* orthorhombic Ca(N3)2 [Fddd, No. 70]: HSE theoretical band gap 4.76 eV
* Cs2SrPbSn3 [Pmn21]: HSE theoretical band gap 0.95 eV
* monoclinic Mn2Au [C2/c, No. 15]: r²SCAN theoretical band gap 0.00 eV; vs observed: Mn2Au (tetragonal I4/mmm): band gap 0 eV (metallic, no gap)
* TlAsCl4 [P-1]: r2SCAN+rVV10 theoretical band gap 2.27 eV